Computed values

According to optB88-vdW, Li2CsAsBr6 in R-3, #148 has a V/N of 32.6 Å³ per atom. At the vdW-DF2 level, VLi3S2Se2 in Cmm2, #35 (remark: doubtful) shows a directionally averaged hole effective mass (harmonic mean) of 1.626 m_0. At the PET-MAD-S 1.6 (machine-learned potential) level, AlPd2Pt in P4/mmm, #123 shows a C44 of 96.69 GPa, a νH of 0.319, a longitudinal wave speed cL in a polycrystal of 4.758 km s⁻¹, a polycrystalline transverse sound velocity of 2.453 km s⁻¹ and a Debye temperature from elastic constants of 334.4 K. In experiments on unstrained Li2O (Fm-3m), the volume is 8.18 Å³/atom (diffraction). At the rigid-ion Morse (force field) level, anticotunnite Li2O (ε_[100] = -0.8%, uniaxial) shows a V/N of 7.7 Å³ per atom. At the GFN1-xTB (tight binding) level, In5PAs3Sb in Imm2, #44 (remark: without LO-TO splitting) shows a top zone-centre optical mode of 324 cm^-1. At the DFT-LDA level, Ca2SbPtN2 in Pmmm shows a ΔHf of -0.83 eV per atom. At the SCAN level, PbGaV4 in P4/mmm, #123 (remark: doubtful: it includes the strain energy of another functional's geometry) shows a ΔHf of -0.06 eV per atom. At the HSE level, Ta2Cr2C3 in C2/m, #12 ((010) plane strained biaxially by +1%) shows a V/N of 10.8 Å³ per atom. According to DFT-LDA, MgLuNi2P2 in P-3m1 has an average DOS within approximately ±0.2 eV of the Fermi level of 0.423 states/eV per atom. According to GGA-PBEsol, B3N2P in C222, #21 (remark: doubtful) has a mean high-frequency relative permittivity of 6.849, a Tr(κL)/3 at 300 K of 98.06 W/m·K, an orientation-averaged phonon thermal conductivity at 300 K for isotopically pure material of 104.3 W/m·K and a direction-averaged n(0) of 2.617. At the SOGGA level, Cd3HgSb4P4 in R3m (remark: doubtful) shows an average DOS within approximately ±0.4 eV of the Fermi level of 0.359 states/eV per atom. At the PET-OMAD-S (machine-learned potential) level, GaInCu2Ti2 in P-6m2, #187 shows a C44 of 53.90 GPa, a νH of 0.291, a longitudinal wave speed cL in a polycrystal of 5.073 km s⁻¹, a polycrystalline transverse sound velocity of 2.754 km s⁻¹ and a Debye temperature from elastic constants of 370.0 K.